Calculated properties

* perovskite NaMgF3 (space group Pnma, #62): r²SCAN longest distance from Mg to its first shell of neighbours 1.981 Å
* rhombohedral GaScO3 (space group R3m, #160): r²SCAN electron effective mass 0.30 electron masses
* rhombohedral Ga6AlAs7 (space group R3m, #160), -3% uniaxial strain parallel to [1-100]: PBEsol electron effective mass 0.04 electron masses
* hexagonal CO2 (space group P6222, #180): LDA volume 8.0 Å³ per atom; vs experimental value: CO2 (Pa-3): volume = 14.82 Å³/atom (150 K, diffraction)
* monoclinic YScTa2O8 (space group P2, #3), -0.8% uniaxial strain parallel to [010]: PBEsol volume 12.0 Å³ per atom
* tetragonal Y6AlC2Pb (space group P4/mmm, #123), (001) in-plane biaxial strain of -3%: r²SCAN (remark: doubtful: it includes the strain energy of another functional's geometry) energy relative to the unstrained cell 68.41 meV/atom
* tetragonal RuIrCuAl (space group P4mm, #99): RPBE density of states within about 0.2 eV of the Fermi level 0.926 states/eV per atom, mean Fermi velocity 2.538 10⁵ m/s
* zinc-blende CrSb (space group F-43m): PBE volume 28.8 Å³ per atom; vs experimental value: CrSb (P63/mmc): volume = 19.88 Å³/atom (diffraction)
* tetragonal Ti2CS2 (space group I4/mmm, #139): LDA density of states within about 0.2 eV of the Fermi level 0.316 states/eV per atom
* cubic GeSe: PBEsol shear modulus (Hill average) 44.78 GPa, Young's modulus (Hill average) 109.3 GPa, elastic constant C11 185.5 GPa, elastic constant C12 4.82 GPa, elastic constant C44 26.82 GPa, Poisson's ratio (Hill average) 0.220
* Ru2CoNiSi8 (space group C2/m), +2% biaxial strain in the (001) plane: MACE-MPA-0 (machine-learned potential) volume 14.3 Å³ per atom
* orthorhombic FeCoPdNi (space group Pmmm, #47): MACE-MPA-0 (machine-learned potential) (remark: without LO-TO splitting) highest zone-center phonon 235 cm⁻¹
* rhombohedral InBN2 (space group R-3m, #166): PET-OMat-S (machine-learned potential) (remark: without LO-TO splitting) highest zone-center phonon 623 cm⁻¹
* orthorhombic CsCu2Cl3 (space group Cmcm, #63), +4.5% biaxial strain in (001), no Poisson relaxation: PBE theoretical smallest direct gap 1.693 eV; vs experimental value: CsCu2Cl3 (Cmcm): optical gap = 4.33 eV (film, 90 K, optical absorption)
* monoclinic KFeSe2 (space group C2/c, #15): r²SCAN volume 28.1 Å³ per atom
* monoclinic WTi3O8 (space group P2/m, #10), at p = 7.5 GPa: PBEsol density of states within about 0.4 eV of the Fermi level 0.383 states/eV per atom